Computed values

When Ir3In2Al (P4/mmm) (+3.6% biaxial strain in the (001) plane, other dimensions held) is calculated with DFT (r2SCAN), the theoretical band gap is 0.00 eV.
When Ba2AuIn3 (Cm) (+3% biaxial strain in the (001) plane, other dimensions held) is calculated with DFT-PBEsol, the lowest optical phonon at the zone centre (negative if imaginary) is 38.36 cm⁻¹.
When ZrNbV2Ge2 (P4mm) is calculated with LDA (VWN), the density of states within about 0.2 eV of the Fermi level is 0.469 states/eV per atom.
When trigonal Ge2 Sb1 Sc1 Se5 (P3m1) is calculated with DFT (r2SCAN) (remark: doubtful: it includes the strain energy of another functional's geometry), the energy of formation is -0.65 eV/atom.
We ran DFT-PBEsol on tetragonal Co3 Ru3 Ta1 Ti1 (P4mm) and found that its volume is 12.7 Å³/atom.
We ran hybrid DFT (HSE06) on trigonal N6 Ta2 Ti1 W3 (P3m1) and found that its theoretical band gap is 0.00 eV.
We ran MACE-MPA-0 (machine-learned potential) on Sr2PbO4 (P21/m) and found that its volume is 19.5 Å³/atom. Experimentally, Sr2PbO4 (Pbam) has a volume of 15.47 Å³/atom (diffraction).
When orthorhombic Cu1 Ta5 (Cmmm) is calculated with MACE-MPA-0 (machine-learned potential), the bulk modulus is 190 GPa.
When monoclinic Mg3 Nb2 O8 (C2/m) is calculated with hybrid DFT (HSE06), the theoretical band gap is 6.08 eV.
We ran rev-vdW-DF2 on trigonal Ga2 La1 Si2 Y1 (P-3m1) (remark: doubtful: it includes the strain energy of another functional's geometry) and found that its energy of formation is -0.70 eV/atom.
We ran DFT (LDA) on monoclinic Al2 As1 Ga1 In1 N3 (Pm) and found that its volume is 14.0 Å³/atom.
When rhombohedral Ba1 Co1 La2 (R3m) is calculated with HSE12s, the density of states within about 0.2 eV of the Fermi level is 0.844 states/eV per atom and the mean Fermi velocity is 3.213 10⁵ m/s.
We ran DFT-PBEsol on B2 LiPd ((111) in-plane biaxial strain of +1%) and found that its volume is 12.9 Å³/atom. Experimentally, unstrained LiPd (Pm-3m) has a volume of 13.19 Å³/atom (diffraction).
We ran MACE-MPA-0 (machine-learned potential) on orthorhombic Cu1 In1 O4 Si1 (Imma) and found that its energy of formation is -1.79 eV/atom.
When tetragonal ordered W0.5Mo0.5Pt (I4/mmm) is calculated with PET-OMAD-S (machine-learned potential), the shear modulus (Hill average) is 154.4 GPa, the Young's modulus (Hill average) is 394.3 GPa, the energy relative to the Pmm2 structure is 48.50 meV/atom, the Poisson's ratio (Hill average) is 0.277, the longitudinal speed of sound in a polycrystal is 5.183 km/s and the transverse speed of sound in a polycrystal is 2.881 km/s.
When monoclinic Cu2 Hg1 S4 Si1 (Pc) is calculated with vdW-DF-cx, the mean electron mass is 0.16 m_e.
When rhombohedral Hf1 O3 Sn1 (R-3c) is calculated with DFT (r2SCAN), the volume is 13.6 Å³/atom.
We ran DFT (r2SCAN) on rhombohedral Cr1 Mo2 O6 V1 (R3) (at a pressure of 2 GPa) and found that its lowest optical phonon at the zone centre (negative if imaginary) is 166.4 cm⁻¹.
When orthorhombic Fe1 Mo3 V4 (Fmmm) is calculated with OFR2, the density of states within about 0.2 eV of the Fermi level is 0.738 states/eV per atom.
When trigonal Cl3 Cs1 K2 (P-3m1) is calculated with DFT (r2SCAN), the volume is 34.7 Å³/atom.
When rhombohedral In1 La1 O3 (R-3c) is calculated with r²SCAN+D4, the theoretical band gap is 3.67 eV.
We ran DFT-PBEsol on CaCuSi3 (I4mm) (on the lattice of CaPtSi3) and found that its density of states within about 0.2 eV of the Fermi level is 0.210 states/eV per atom, its Drude plasma energy (mean over directions) is 5.582 eV, its Drude plasma energy (in the basal plane) is 6.572 eV, its Drude plasma energy (along c) is 2.660 eV, its resistivity times mean free path, ρλ (mean over directions) is 17.27 10⁻¹⁶ Ω m² and its resistivity times mean free path, ρλ (in the basal plane) is 12.94 10⁻¹⁶ Ω m².
We ran rVV10 on InAl2NP2 (P3m1) (at 4 GPa) and found that its theoretical smallest direct gap is 0.146 eV.
We ran MS-B86bl on rhombohedral Ca4 H1 I1 N2 (R-3m) and found that its energy of formation is -0.88 eV/atom.